DFT results

Crystal & Symmetry & System & Functional & Remark & Result & lab value \\
\hline
LuTaO$_{4}$ (lutetium orthotantalate) & C2/m & sulfur on the oxygen site (S$_{O}$) (next to 1 Lu and 2 Ta), on 1 of 24 sublattice sites & HSE06 & - & lattice constant a 13.67 Å; lattice constant b 3.938 Å; lattice constant c 7.059 Å; mean distance from the doped site to its 3 nearest neighbours 2.475 Å; change in volume per atom 2.502 % & - \\
Ti5WGe2Si2 & Cmmm & (010) surface, 6.5 Å film & HISS & - & density of states within about 0.2 eV of the Fermi level 0.437 states/eV per atom & - \\
YPd2Sn & Fm-3m & (110) surface, 4.7 Å film & HISS & - & computed band gap 0.00 eV & bulk YPd2Sn (D0_3 (BiF3 type), Fm-3m): band gap 0 eV (a metal, no gap) \\
MgCuAs (magnesium copper arsenide) & P3m1 & - & r2SCAN+D3(BJ) & - & volume 18.0 Å³/atom & MgCuAs (P4/nmm): volume 16.31 Å³/atom (diffraction) \\
Sc3Ir2Co & P-3m1 & - & MN15-L & doubtful: the average over energy may be far from the value at the Fermi level itself, and can even change the other way & spin polarisation near the Fermi level 14.38 % & - \\
Nb3Ga2C & P4132 & - & r2SCAN+D3(BJ) & - & formation energy -0.55 eV/atom & - \\
(001)-oriented PtSbAs surface & P2$_{1}$3 & 6.2-Å-thick slab & PBEsol & - & electron affinity 4.54 eV & - \\
Zr$_{6}$IrTe$_{2}$ (zirconium iridium telluride) & P31m & tungsten on the zirconium site (W$_{Zr}$) (14-fold site), on 1 of 18 sublattice sites & r2SCAN & - & density of states within about 0.4 eV of the Fermi level 0.614 states/eV per atom & - \\
Ga$_{2}$AsSb & P2$_{1}$ & - & HSE06 & doubtful: it includes the strain energy of another functional's geometry & formation energy 0.02 eV/atom & - \\
Ge$_{4}$C & - & slab cut parallel to the (11$\bar{2}$0) plane, roughly 7 Å in thickness, a {110} face of the cubic parent, outermost germanium substituted with tin & PBEsol & doubtful & density of states within about 0.2 eV of the Fermi level 0.333 states/eV per atom & - \\
BaNbRhAs$_{2}$ (barium niobium rhodium arsenide) & I$\bar{4}$m2 & (100) facet, 10.2-Å-thick slab & r2SCAN+SOC & - & work function 3.85 eV & - \\
Ni5Al & P-62m & (10-10) surface, 14.9 Å film & LDA & doubtful: it includes the strain energy of another functional's geometry & surface energy 3.36 J/m2 & - \\
Zr$_{2}$TaGe$_{6}$ (zirconium tantalum germanide) & C222 & - & r2SCAN+rVV10 & - & formation energy -0.46 eV/atom & - \\
In3GaAlSb5 & Imm2 & (100) surface, 6.8 Å film & PBEsol & - & surface energy 0.52 J/m2 & - \\
La-Nb-Al compound LaNb$_{2}$Al$_{4}$ & I4/mmm & (100) facet, 14.0-Å-thick slab & HSE06 & - & work function 4.29 eV & - \\
Si7C3 & Cm & Al substituting for Si (site 4 of 7), 1 in 21 & PBEsol & - & density of states within about 0.4 eV of the Fermi level 0.128 states/eV per atom & - \\
TiS (titanium monosulphide) & P$\bar{6}$m2 & - & HSE12s & - & density of states within about 0.4 eV of the Fermi level 0.133 states/eV per atom & - \\
Sr-Mg-Al compound SrMgAl$_{3}$ & I$\bar{4}$m2 & neutral aluminum vacancy (V$_{Al}$) (4-fold site), 45 atoms per supercell, pure elements as reference & optB88-vdW & doubtful: it includes the strain energy of another functional's geometry & formation energy 1.94 eV & - \\
Ta-Pd compound TaPd$_{3}$ & P2$_{1}$/m & - & r2SCAN & - & shortest distance between two atoms 2.719 Å & - \\
HfB (hafnium monoboride) & Cmcm & (001) facet, 11.2-Å-thick slab & r2SCAN & - & work function 3.25 eV & - \\
ZnMoO$_{4}$ (zinc molybdenum oxide) & P2/c & germanium on the molybdenum site (Ge$_{Mo}$), on 1 of 4 sublattice sites & HSE06 & - & lattice constant a 4.677 Å; lattice constant b 5.750 Å; lattice constant c 4.892 Å; mean distance from the doped site to its 4 nearest neighbours 1.863 Å; change in volume per atom -0.274 % & - \\
Fe-In-Ga compound Fe$_{13}$In$_{2}$Ga & Amm2 & - & PBEsol & - & density of states within about 0.4 eV of the Fermi level 0.812 states/eV per atom; spin polarisation near the Fermi level -24.58 %; largest spin moment on one atom 2.489 μB; energy of mixing from Fe13Ga3 and Fe13In3 in the Amm2 structure 16.78 meV/atom & - \\
Ru-Ir-Co compound Ru$_{4}$Ir$_{4}$Co & - & slab cut parallel to the (100) plane, ~8 Å thick, indexed on the ordered crystal's axes, outermost Ir replaced by Cu & r2SCAN & - & net magnetic moment 0.38 μB/atom & - \\
Zr$_{3}$GeSi & Cmmm & - & PBEsol & - & volume 18.6 Å³/atom & - \\
BaYAgTe$_{3}$ (barium yttrium silver telluride) & Cmcm & antimony on the tellurium site (Sb$_{Te}$) (3-fold site), on 1 of 18 sublattice sites & PBEsol & doubtful & substitution energy 1.66 eV & - \\
Sc$_{4}$BBi$_{2}$ & I4/mmm & - & HSE06 & doubtful: it includes the strain energy of another functional's geometry & formation energy -0.76 eV/atom & - \\
Ba2Ca7Se3Te6 & Cm & - & evGW0@PBEsol & - & computed band gap 2.78 eV & - \\
BiGaTeO6 & P312 & (11-20) surface, 10.4 Å film & HSEsol+SOC & - & computed band gap 3.32 eV & bulk BiGaTeO6 (P312): band gap 3.49 eV (298 K, UV-vis diffuse reflectance) \\
HfSiO4 & I41/amd & Pd substituting for Hf, 1 in 8 & r2SCAN & - & substitution energy 13.24 eV & - \\
FrK$_{2}$CrO$_{4}$ (francium potassium chromium oxide) & I$\bar{4}$2m & (100) facet, 9.6-Å-thick slab & HSE06 & doubtful: it includes the strain energy of another functional's geometry & surface energy 0.34 J/m2 & - \\
Rh-Pd compound RhPd$_{8}$ & I4/mmm & (110) facet, 17.4-Å-thick slab & vdW-DF2 & - & density of states within about 0.2 eV of the Fermi level 2.180 states/eV per atom & - \\
(110)-oriented La$_{2}$NSeF surface & C2/m & 15.1-Å-thick slab & LDA & doubtful: it includes the strain energy of another functional's geometry & surface energy 1.02 J/m2 & - \\